Computed values

Fe (Fm-3m) / EAM (force field) / volume: 12 Å³/atom; vs measured: Fe (Im-3m): volume = 11.64 Å³/atom (10 K, diffraction)
NdFeNi4 (P-6m2), -3.6% uniaxial strain along [0001] / PBEsol / volume: 13 Å³/atom
RuCuAl4 (P4/mmm), at 2.5 GPa / PET-OMat-S (machine-learned potential) / volume: 16 Å³/atom
Mg2CdZnSe4 (Pm) / PET-MAD-S 1.6 (machine-learned potential) / volume: 26 Å³/atom
Ba2Hf2Se3Te3 (P-6m2) / SevenNet-l3i5 (machine-learned potential) / volume: 32 Å³/atom
Y (P63/mmc), at 6 GPa / PET-MAD-S 1.6 (machine-learned potential) / volume: 29 Å³/atom
MgZnSi2As4 (I-4) / r2SCAN / volume: 22 Å³/atom
cubic NbN, at 10 GPa / PET-OMat-S (machine-learned potential) / volume: 11 Å³/atom; vs measured: NbN (Fm-3m) at ambient pressure: volume = 10.57 Å³/atom (diffraction)
Mg2GeSiN4 (Pc), +1.5% uniaxial strain along [001] / PBE / volume: 12 Å³/atom
K2Li2AsBr (R3m) / PBEsol / volume: 33 Å³/atom
Ca2STe (P-6m2) / PBEsol / volume: 33 Å³/atom
GaAlP2 (Cm), -1.2% uniaxial strain along [010] / PBEsol / volume: 20 Å³/atom
Pt3PdGeSi3 (Pm), +1.5% biaxial strain in the (100) plane / PET-OMat-S (machine-learned potential) / volume: 16 Å³/atom
Co4TaZrSi4 (C2/m) / PBEsol / volume: 13 Å³/atom
Hf5CN4 (R-3m) / SevenNet-l3i5 (machine-learned potential) / volume: 12 Å³/atom
HfSnGeSi3N8 (Pm), at 6 GPa / PET-MAD-S 1.6 (machine-learned potential) / volume: 12 Å³/atom